Simulation summary

Q: What does GGA-PBEsol give for orthorhombic magnesium silicon nitride ([100] axis strained uniaxially by +1%)?
A: The cell length a is 5.329 Å, the b-axis length is 6.441 Å, the unit-cell parameter c is 4.990 Å, the density is 3.118 g/cm³, the mean nearest-neighbor separation is 1.829 Å and the distance from nitrogen to the closest atom in its first coordination shell is 1.738 Å.
Measurements on MgSiN2 (Pna21) find a = 5.282, b = 6.459, c = 4.986 Å (293 K, powder XRD, on the paper's own axes). Measurements on unstrained MgSiN2 (Pna21) find a density of 3.12 g/cm³ (X-ray density, X-ray powder diffraction).

Task: estimate the GGA-PBEsol result for orthorhombic silica in P2_12_12_1, #19.
Answer: cell length a 7.035 Å, b-axis length 7.134 Å, unit-cell parameter c 7.134 Å, density 2.229 g/cm³, mean nearest-neighbor separation 1.620 Å and closest interatomic contact involving silicon 1.620 Å
As measured, it has a = 7.09, b = 7.22, c = 7.3 Å (diffraction, on the paper's own axes) and a density of 2.239 g/cm³ (β-tridymite, 428 K).

Q: What does rev-vdW-DF2 give for tetragonal Hf2CTe2 in I4/mmm, #139?
A: The cell length a is 4.429 Å, the unit-cell parameter c is 13.00 Å, the density is 8.130 g/cm³ and the mean nearest-neighbor separation is 2.520 Å.

Task: estimate the GGA-PBE result for orthorhombic MoPt2Si3 in Pmc2_1, #26 ([001] axis strained uniaxially by -1.5%).
Answer: cell length a 3.536 Å, b-axis length 9.258 Å, unit-cell parameter c 5.441 Å, density 10.63 g/cm³, mean nearest-neighbor separation 2.449 Å and distance from silicon to the closest atom in its first coordination shell 2.397 Å
In experiments on MoPt2Si3 (Pmc21), a = 3.484, b = 9.151, c = 5.482 Å (293 K, diffraction, on the paper's own axes).

Task: estimate the GGA-PBEsol result for Pb in Fm-3m.
Answer: cell length a 4.933 Å, density 11.46 g/cm³ and mean nearest-neighbor separation 3.488 Å
When it is measured, a = 4.95 Å (fcc (A1), 293 K, 99.99% purity, X-ray diffraction) and the density is 11350 kg/m³ (293 K).

Task: estimate the GGA-PBEsol result for Ti2SiGe in P21/m (+1% biaxial strain in the (001) plane).
Answer: cell length a 5.072 Å, b-axis length 3.669 Å, unit-cell parameter c 13.30 Å, density 5.362 g/cm³, mean nearest-neighbor separation 2.516 Å and distance from silicon to the closest atom in its first coordination shell 2.408 Å

Q: What does GGA-PBEsol give for monoclinic Ni3Zn4 in C2/m, #12?
A: The cell length a is 10.52 Å, the b-axis length is 3.896 Å, the unit-cell parameter c is 4.938 Å, the density is 7.667 g/cm³, the mean nearest-neighbor separation is 2.358 Å and the β angle of the conventional unit cell is 110.5 °.

Task: estimate the GGA-PBEsol result for La2FeAlO6 in R-3 (+1.5% biaxial strain in the (0001) plane).
Answer: cell length a 5.444 Å, unit-cell parameter c 13.01 Å, density 6.811 g/cm³, mean nearest-neighbor separation 2.015 Å, distance from lanthanum to the closest atom in its first coordination shell 2.455 Å and d_max from La to its first coordination shell 2.989 Å

Task: estimate the GGA-PBEsol result for hexagonal Co3NiCu3Zn in P-6m2, #187.
Answer: cell length a 4.974 Å, unit-cell parameter c 4.141 Å, density 9.198 g/cm³ and mean nearest-neighbor separation 2.464 Å

Q: What does PBE+D3(BJ) give for hexagonal WReS2Se2 in P-6m2, #187 (at 6 gigapascals)?
A: The cell length a is 3.182 Å, the unit-cell parameter c is 11.66 Å, the density is 9.613 g/cm³, the mean nearest-neighbor separation is 2.444 Å, the distance from tungsten to the closest atom in its first coordination shell is 2.509 Å and the d_max from W to its first coordination shell is 2.509 Å.

Q: What does GGA-PBE give for tetragonal ordered SrZr0.5Ti0.5O3 in P4/mmm, #123?
A: The cell length a is 4.075 Å, the unit-cell parameter c is 8.081 Å, the density is 5.077 g/cm³ and the mean nearest-neighbor separation is 2.154 Å.

Q: What does r2SCAN meta-GGA give for monoclinic ordered Mg0.25Cd0.5Zn0.25Te in Pm, #6 (at 6 gigapascals)?
A: The cell length a is 7.570 Å, the b-axis length is 4.366 Å, the unit-cell parameter c is 7.605 Å, the density is 5.784 g/cm³, the mean nearest-neighbor separation is 2.638 Å and the distance from zinc to the closest atom in its first coordination shell is 2.571 Å.

Task: estimate the rev-vdW-DF2 result for hexagonal NbWTe4 in P-6m2, #187 ((0001) in-plane biaxial strain of +2%).
Answer: cell length a 3.673 Å, unit-cell parameter c 13.72 Å, density 8.157 g/cm³, mean nearest-neighbor separation 2.783 Å, distance from tungsten to the closest atom in its first coordination shell 2.761 Å and d_max from W to its first coordination shell 2.761 Å

Task: estimate the GGA-PBEsol result for orthorhombic Co3Ni2Cu3Al8 in Pmm2, #25.
Answer: cell length a 2.865 Å, b-axis length 5.771 Å, unit-cell parameter c 11.59 Å, density 6.073 g/cm³, mean nearest-neighbor separation 2.468 Å and distance from nickel to the closest atom in its first coordination shell 2.455 Å

Q: What does GGA-PBE give for cubic Y3Co6Ga2 in Im-3m, #229?
A: The cell length a is 8.884 Å.

Task: estimate the rev-vdW-DF2 result for hexagonal ordered W0.25Mo0.75Se2 in P-6m2, #187 ((0001) in-plane biaxial strain of +1.5%).
Answer: cell length a 3.352 Å, unit-cell parameter c 25.90 Å, density 7.271 g/cm³, mean nearest-neighbor separation 2.551 Å, distance from molybdenum to the closest atom in its first coordination shell 2.550 Å and d_max from Mo to its first coordination shell 2.550 Å